Simulation summary

* Sr2SiS4 [Ama2]: DSH calculated smallest direct gap 5.166 eV; vs observed: Sr2SiS4 (monoclinic P21/m): band gap 4.35 eV (powder, diffuse reflectance)
* C6H4BrNO [No. 14], at 6 GPa: r2SCAN+D3(BJ)-ATM calculated smallest direct gap 2.688 eV